Simulation summary

formula  space group  method  remark  result  measured
zinc-blende CdTe  F-43m  r2SCAN+rVV10  of the electrons alone, at long wavelengths  refractive index 2.73; birefringence magnitude 0.000  refractive index 2.74 (at 1550 nm)
Cr2Ca3Si3O12  Ia-3d  AM05  -  elastic stiffness coefficient c33 286 GPa; elastic stiffness coefficient c44 78.9 GPa; elastic stiffness coefficient c66 78.9 GPa  C44 84 GPa (uvarovite, garnet, single crystal, 298 K)
CuCdSe2O6  P21/c  BLYP  it relaxed far from the starting structure; in its own antiferromagnetic order  total magnetic moment per atom 0.00 μB per atom  -
Ba(IO3)2·H2O  C2/c  revTPSS  -  formation energy from the elements -1.01 eV atom⁻¹  formation enthalpy -1337 kJ/mol for Ba(IO3)2(H2O) (monoclinic, 298 K)
chalcopyrite silver aluminium sulfide  -  rVV10  -  cell volume per atom 21.8 Å³ per atom  volume 20.80 Å³/atom (diffraction)
zinc-blende BeS  F-43m  PBE  -  calculated E_gap 3.15 eV  band gap 5.5 eV
stannite copper zinc germanium selenide  I-42m  r2SCAN-L  -  formation energy from the elements -0.39 eV atom⁻¹  -
BeAl2O4  Pnma  PBEsol  -  formation energy from the elements -3.03 eV atom⁻¹  formation enthalpy -2301.2 kJ/mol (orthorhombic, 298 K)
CuLa3GeSe7  P63  optB88-vdW  -  cell volume per atom 25.9 Å³ per atom  volume 25.46 Å³/atom (diffraction)
zircon gadolinium vanadate  -  PBE  -  cell volume per atom 14.1 Å³ per atom  volume 13.86 Å³/atom (293 K, diffraction)
pyrite-type manganese ditelluride  -  r2SCANh  in its own antiferromagnetic order  total magnetic moment per atom 0.00 μB per atom  -
C15 ZrZn2  Fd-3m  vdW-DF3-opt2  -  formation energy from the elements -0.31 eV atom⁻¹  formation enthalpy -148 kJ/mol (298 K)